wolframite-type ScNbO4 (P2/c) was studied in RS-DDH, where its computed widest gap near the Fermi level equals 5.487 eV and its computed gap between filled and empty levels equals 5.487 eV. In experiments on ScNbO4 (P2/c), the band gap is 4.8 eV (monoclinic wolframite-type, powder, UV-vis diffuse reflectance). Within PBEsol, the (110) surface of ScZrZn2 (P4/mmm) (11.5 Å film) is found to have a density of states within about 0.2 eV of the Fermi level of 0.857 states/eV per atom. BaYCuNiO5 (P4mm) was studied in r2SCAN, where its density of states within about 0.4 eV of the Fermi level equals 0.367 states/eV per atom. The (110) surface of Cu2HgGeSe2Te2 (Fmm2) (11.9 Å film) was studied in HSE06, where its computed band gap equals 0.35 eV.